Computed values

Within MACE-MPA-0 (machine-learned potential), Mg2NiRh in P4/mmm is found to have a lowest q = 0 optical phonon frequency ν_opt (minus sign if imaginary) of 78.22 cm-1.

Within SevenNet-l3i5 (machine-learned potential), Ag2CdTiS2Se2 in Fmm2 is found to have a compression modulus of 50 GPa.

Cu2Al2SeS3 in C2 (+2% uniaxial strain along [010], other dimensions held) was studied in HSE06, where its calculated minimum direct energy gap equals 2.770 eV, its E_strained − E_unstrained equals 2.481 meV/atom and its σ_uniaxial (tensile > 0) equals 2.024 GPa.

AlInSSe in Pm was studied in r2SCAN+D3(BJ), where its lowest q = 0 optical phonon frequency ν_opt (minus sign if imaginary) equals 50.41 cm-1.

PtPd3Sr4As4 in C2 was studied in optB88-vdW (remark: doubtful: it includes the strain energy of another functional's geometry), where its ΔH_mix relative to SrPtAs (I41md) and SrPdAs (I41md) equals -1.266 meV/atom.

Within PET-OMAD-S (machine-learned potential), TiSiC2 in R3m (external pressure of 3 GPa) is found to have an atomic volume of 11 Å3/atom.

Within r2SCAN, ZrTi4N4 in I4/m (-1.5% (001) biaxial strain) is found to have a N(E) within ~0.2 eV of EF of 0.481 states/eV per atom, an E_strained − E_unstrained of 7.914 meV/atom and an average of the two in-plane principal stresses (tension taken as positive) of -7.822 GPa.

Lu2O3 (lutetium oxide) in Pbcn was studied in PBEsol, where its static relative permittivity equals 19. Experimentally, Lu2O3 (Ia-3) has a static permittivity of 12.9 (293 K, at 0.5 to 1.5 MHz).

Within HSE06+D3(BJ), PtSn2S3Se3 in P3m1 is found to have a formation energy of -0.5 eV/atom.

TlScS2 in P63/mmc was studied in HSE06, where its calculated electronic band gap equals 1.5 eV. In the lab, TlScS2 (P63/mmc) shows a band gap of 1.51 eV (optical).

RuCrTa2 in P4/mmm was studied in RPA@r2SCAN, where its formation energy equals -0.3 eV/atom.

Within LDA, AlSiTe3 in P-31m is found to have a lowest q = 0 optical phonon frequency ν_opt (minus sign if imaginary) of 64.01 cm-1.

Within PBEsol, Ti2TaCN2 in Cm is found to have a direction-averaged ρλ of 11.03 10⁻¹⁶ Ω m², a νH of 0.271, an isotropic aggregate VP of 7.518 km s⁻¹, a transverse acoustic velocity vT in polycrystalline form of 4.214 km s⁻¹ and a Debye temperature from elastic wave velocities of 644.0 K.

Within r2SCAN, BaCuInSi2 in I-4m2 is found to have a ρ_calc of 5.690 g/cm³, a mean distance to the closest neighbouring atom of 2.727 Å, an a-axis length of 4.558 Å, a lattice parameter c of 10.45 Å and an average distance from the In site to its 4 nearest neighbors of 2.675 Å.

Within r2SCAN, V3C4 in Immm is found to have a lowest q = 0 optical phonon frequency ν_opt (minus sign if imaginary) of -186.4 cm-1.

Within PET-OMAD-S (machine-learned potential), Pb5SSe2Te2 in R3m is found to have a VRH shear modulus G of 21.65 GPa, a Young's modulus (Voigt–Reuss–Hill average) of 56.14 GPa, an elastic modulus C11 of 74.57 GPa, an elastic modulus C12 of 24.16 GPa, an elastic modulus C13 of 39.20 GPa and an elastic modulus C33 of 59.00 GPa.